We ran PET-OMat-S (machine-learned potential) on rhombohedral Ga2Al3P4As (space group R3m, No. 160) and found that its atomic volume is 21 Å³ per atom.

When HfTiO4 (space group P4/nbm) is calculated with PET-OMAD-S (machine-learned potential), the atomic volume is 10 Å³ per atom.

When monoclinic HfZrSe2Te2 (space group P2/m, No. 10) is calculated with PBE+D3(BJ), the atomic volume is 27 Å³ per atom.

We ran PBE on KCl and found that its atomic volume is 32 Å³ per atom. In experiments on it, the volume is 31.15 Å³/atom (diffraction).

We ran LDA on cubic AlVRe2 (space group F-43m, No. 216) and found that its atomic volume is 14 Å³ per atom.

We ran PBEsol on orthorhombic Sr2AuC (space group Cmcm, No. 63) and found that its atomic volume is 24 Å³ per atom.

We ran PET-OMAD-S (machine-learned potential) on orthorhombic Ag4Cu4ZnCd3 (space group Pmm2, No. 25) and found that its atomic volume is 16 Å³ per atom.

We ran r2SCAN+D4 on monoclinic In2GaAlO6 (space group Cm, No. 8) and found that its atomic volume is 11 Å³ per atom.

When trigonal In2GaB3N3P3 (space group P31m, No. 157) is calculated with PET-MAD-S 1.6 (machine-learned potential), the atomic volume is 13 Å³ per atom.

When rhombohedral Sb2Se3 (space group R-3m) is calculated with PET-MAD-S 1.6+D3(BJ) (machine-learned potential), the atomic volume is 27 Å³ per atom. Experimentally, Sb2Se3 (Pnma) has a volume of 27.09 Å³/atom (diffraction).

We ran PET-OMAD-S+D3(BJ) (machine-learned potential) on orthorhombic GeAsSe (space group Pnna, No. 52) and found that its atomic volume is 23 Å³ per atom. Experimentally, it has a volume of 24.94 Å³/atom (diffraction).

When cubic MgLiBi (space group F-43m, No. 216) is calculated with PBE, the atomic volume is 23 Å³ per atom.

When In4TeSeS2 (space group Cm) is calculated with PET-OMAD-S+D3(BJ) (machine-learned potential), the atomic volume is 28 Å³ per atom.

When trigonal Cu6BrF2I3 (space group P31m, No. 157) is calculated with PBEsol, the atomic volume is 21 Å³ per atom.

When rhombohedral TaS2 (space group R-3m, No. 166) is calculated with PBE+D3(BJ), the atomic volume is 19 Å³ per atom. When TaS2 (Fmm2) is measured, the volume is 35.06 Å³/atom (diffraction).

When NbWMoReS8 (space group Pmm2) is calculated with rev-vdW-DF2, the atomic volume is 18 Å³ per atom.

When Mg8As4BrCl3 (space group R-3m) is calculated with SevenNet-0 (machine-learned potential), the atomic volume is 22 Å³ per atom.

We ran PBE on YZrB4 (space group Immm) and found that its atomic volume is 11 Å³ per atom.

We ran rVV10 on MoSSe (space group Pnma) and found that its atomic volume is 20 Å³ per atom.

When CuPt-ordered In2AsSb is calculated with PBE, the atomic volume is 33 Å³ per atom.

When tetragonal AuTlSe2 (space group I-4m2, No. 119) is calculated with PET-OMAD-S (machine-learned potential), the atomic volume is 24 Å³ per atom.

We ran PBE on orthorhombic Mg3Al2S6 (space group Pnnm, No. 58) and found that its atomic volume is 21 Å³ per atom.

When monoclinic ThSe2S (space group Pm, No. 6) is calculated with rVV10, the atomic volume is 29 Å³ per atom.

When monoclinic Au4N3Br2Cl (space group C2, No. 5) is calculated with PBE, the atomic volume is 21 Å³ per atom.

We ran PET-MAD-S 1.6 (machine-learned potential) on trigonal CaMg2Sb2 (space group P-3m1, No. 164) and found that its atomic volume is 28 Å³ per atom. In the lab, CaMg2Sb2 (P-3m1) shows a volume of 28.51 Å³/atom (diffraction).

We ran PBEsol on cubic SrB6 (space group Pm-3m, No. 221) and found that its atomic volume is 10 Å³ per atom.

We ran PBEsol on SnSi3 (space group P-4m2) and found that its atomic volume is 23 Å³ per atom.

When orthorhombic Mg3CuAg4 (space group C222, No. 21) is calculated with LDA, the atomic volume is 16 Å³ per atom.

We ran vdW-DF-C09 on monoclinic SnGe2Si (space group Cm, No. 8) and found that its atomic volume is 26 Å³ per atom.

When rhombohedral ScCdInO4 (space group R3m, No. 160) is calculated with PBE, the atomic volume is 14 Å³ per atom.

We ran PBEsol on trigonal SiGe (space group P3m1, No. 156) and found that its atomic volume is 21 Å³ per atom.

When CaSO4 (space group F-43m) is calculated with SevenNet-l3i5 (machine-learned potential), the atomic volume is 26 Å³ per atom. Experiment gives CaSO4 (Cmcm) a volume of 12.63 Å³/atom (diffraction).